We ran SevenNet-0 (machine-learned potential) on Ba₂CuO₂F (#166) and found that its volume is 22.5 Å³/atom.

When Sc2Pd4ZnIn (R-3m) (-0.75% biaxial strain in the (11-20) plane) is calculated with PET-OMAD-S (machine-learned potential), the volume is 16.1 Å³/atom.

In experiments on unstrained Bi2Ge3O9 (P63/m), the volume is 14.86 Å³/atom (diffraction). We ran DFT (PBEsol) on Bi₂Ge₃O₉ (#176) (under biaxial strain of +1% in the (0001) plane) and found that its volume is 15.0 Å³/atom.

We ran rev-vdW-DF2 on tungsten oxytribromide (#12) and found that its volume is 25.1 Å³/atom.

When Pb₂HfNbSe₆ (lead hafnium niobium selenide) (#123) is calculated with DFT (r2SCAN), the volume is 26.8 Å³/atom.

We ran DFT (LDA) on SrTi₂HfO₆ (strontium titanium hafnium oxide) (#123) and found that its volume is 11.1 Å³/atom.

When MgTi₃Ru₄ intermetallic (#166) (under biaxial strain of +2% in the (0001) plane) is calculated with DFT (PBEsol), the volume is 14.5 Å³/atom.

When Tl₂PbSe₃ (thallium lead selenide) (#12) is calculated with PET-OMAD-S (machine-learned potential), the volume is 27.0 Å³/atom.

We ran hybrid DFT (HSE06) on BaPbAl₄S₈ (barium lead aluminum sulfide) (#89) (under biaxial strain of -1.5% in the (100) plane) and found that its volume is 24.0 Å³/atom.

We ran vdW-DF3-opt1 on BeCaO₂ (beryllium calcium oxide) (#122) and found that its volume is 10.0 Å³/atom.

We ran hybrid DFT (HSE06) on Ni₂AuCuIn₈ intermetallic (#89) and found that its volume is 19.7 Å³/atom.

When La₂LiAuIn₄ intermetallic (#38) is calculated with DFT (r2SCAN), the volume is 25.0 Å³/atom.

We ran DFT (r2SCAN) on V₄W intermetallic (#166) and found that its volume is 13.8 Å³/atom.

We ran PET-MAD-S 1.6 (machine-learned potential) on Ti2Ta5 (R-3m) (+1% uniaxial strain along [11-20]) and found that its volume is 17.8 Å³/atom.

When ordered Ga₀.₆₂₅Al₀.₃₇₅As (#8) (P = 8 GPa) is calculated with DFT (LDA), the volume is 20.4 Å³/atom.

When Ru₇Pt intermetallic (#123) is calculated with DFT (PBEsol), the volume is 13.5 Å³/atom.